Computed values

HSE06 run on rhombohedral perovskite KNbO3 finished: calculated minimum direct band gap = 4.618 eV
GAM run on BaZnNiGa (R3m, rhombohedral) finished: heat of formation = -0.06 eV atom⁻¹
PBEsol run on ZrPSe (Immm, orthorhombic) finished: volume = 18.6 A^3/atom
GW (G0W0@HSE06) run on ScInN2 (R3m), +1.5% uniaxial strain along [0001], other dimensions held finished: calculated minimum direct band gap = 2.380 eV
B3PW91 run on chalcopyrite AgAlSe2 (I-42d) finished: calculated minimum direct band gap = 2.464 eV [lab value: band gap = 2.55 eV (chalcopyrite)]
DSH run on Be2SnZn2Te5 (Imm2, orthorhombic) finished: calculated minimum direct band gap = 1.540 eV
PBEsol run on MgZn5S2Te4 (P3m1, trigonal) finished: incompressibility = 52 GPa
PBEsol run on Hf2Ta2C3 (I4/mmm, tetragonal) finished: C33 = 513.7 GPa, C44 = 140.0 GPa, Poisson's ratio νH in the Hill approximation = 0.263, longitudinal sound velocity vl (polycrystalline) = 5.657 km s⁻¹, aggregate shear-wave velocity VS = 3.208 km s⁻¹, Debye temperature from elastic constants = 452.0 K
PBEsol run on Ca3InAsO3 (P6_3/mmc, hexagonal) finished: volume = 22.1 A^3/atom
PBEsol run on CuPdAg4 (C2/m, monoclinic) finished: heat of formation = 0.01 eV atom⁻¹
LDA run on InGaAsSb (P4mm), +0.75% biaxial strain in the (001) plane finished: calculated energy band gap = 0.00 eV
mBEEF run on LuScIn2N4 (P2/m, monoclinic) finished: orientationally averaged effective hole mass (harmonic average) = 0.423 m0
PET-OMAD-S (machine-learned potential) run on Sn7Si (I-42m, tetragonal) (remark: without LO-TO splitting) finished: highest phonon wavenumber at q = 0 (without LO–TO splitting) = 236 1/cm
GAM run on ZrRh3B (Pm-3m, cubic) finished: volume = 14.0 A^3/atom
PBEsol run on Ga4Al3As7 (R3m) (remark: doubtful) finished: static dielectric constant = 13.9
HSE06 run on MgZn5CdS7 (Cm, monoclinic) finished: average nearest-neighbor distance at the 4-coordinate S site = 2.393 Å
MACE-MPA-0 (machine-learned potential) run on wolframite-type GaTaO4 (P2/c, monoclinic) finished: shear modulus (VRH average) = 81.19 GPa, Young's modulus (Voigt–Reuss–Hill average) = 212.6 GPa, Poisson's ratio νH in the Hill approximation = 0.309, longitudinal sound velocity vl (polycrystalline) = 6.088 km s⁻¹, aggregate shear-wave velocity VS = 3.201 km s⁻¹, Debye temperature from elastic constants = 479.3 K
PBEsol run on Ge2N2O (Cmc2_1, orthorhombic), biaxial ε∥ = +1.6%, (001) plane finished: calculated minimum direct band gap = 2.643 eV
PBEsol run on V2Rh (Fd-3m, cubic) finished: Poisson's ratio νH in the Hill approximation = 0.319, longitudinal sound velocity vl (polycrystalline) = 6.315 km s⁻¹, aggregate shear-wave velocity VS = 3.253 km s⁻¹, Debye temperature from elastic constants = 462.1 K
PET-OMat-S (machine-learned potential) run on Mg3ZnCd (Imm2), at 0.5 GPa finished: volume = 21.1 A^3/atom
MACE-MPA-0 (machine-learned potential) run on BaSrPtO3 (C2/m, monoclinic) finished: shear modulus (VRH average) = 42.07 GPa, Young's modulus (Voigt–Reuss–Hill average) = 109.2 GPa, Poisson's ratio νH in the Hill approximation = 0.297, longitudinal sound velocity vl (polycrystalline) = 4.367 km s⁻¹, aggregate shear-wave velocity VS = 2.345 km s⁻¹, Debye temperature from elastic constants = 303.6 K
r2SCAN+D3(BJ) run on BaSr (Cmmm, orthorhombic) finished: electronic density of states near the Fermi level (within about 0.2 eV) = 1.121 states/eV per atom, ⟨vF⟩ = 3.299 10⁵ m/s, direction-averaged Drude plasma frequency = 2.589 eV, ρ × λ (directional average) = 29.75 10⁻¹⁶ Ω m²
r2SCAN0 run on Cs2Pd2CoS4 (Fmmm, orthorhombic) finished: volume = 26.2 A^3/atom
rMS-RPBEl run on PtPd2Al (Fmmm, orthorhombic) (remark: doubtful: it includes the strain energy of another functional's geometry) finished: heat of formation = -0.70 eV atom⁻¹
LDA run on LiRuF6 (P312, trigonal) (remark: doubtful) finished: average electron effective mass = 5.08 m0
TPSS run on AuCu2In (P4/mmm, tetragonal) finished: electronic density of states near the Fermi level (within about 0.2 eV) = 0.276 states/eV per atom
rev-vdW-DF2 run on vacancy-ordered double perovskite Rb2PtCl6 (Fm-3m, cubic) finished: volume = 26.5 A^3/atom [lab value: volume = 26.81 Å³/atom (diffraction)]
HSE06 run on Ti2Sn2Te3SSe4 (P1, triclinic), +2.4% [010]/[001] shear strain finished: average distance from each atom to its closest neighbor = 2.441 Å, shortest S–neighbor distance in the first coordination shell = 2.262 Å, longest S bond length in the first coordination shell = 2.428 Å
PBEsol run on Au2PdZn (P4/mmm, tetragonal) finished: lowest zone-center optical phonon frequency (negative if imaginary) = 74.77 1/cm
DSH run on Y2WN4 (Fddd, orthorhombic), keeping the La2WN4 lattice finished: calculated energy band gap = 2.73 eV
HSE06 run on wurtz-stannite Ag2CdSiS4, +1.2% [010]/[100] shear strain (remark: without LO-TO splitting) finished: highest phonon wavenumber at q = 0 (without LO–TO splitting) = 528 1/cm
r2SCAN+SOC run on L12 Ni3In finished: electronic density of states near the Fermi level (within about 0.2 eV) = 0.715 states/eV per atom, largest on-site spin moment = 0.342 Bohr magnetons, maximum absolute m_orb over all atomic sites = 0.025 Bohr magnetons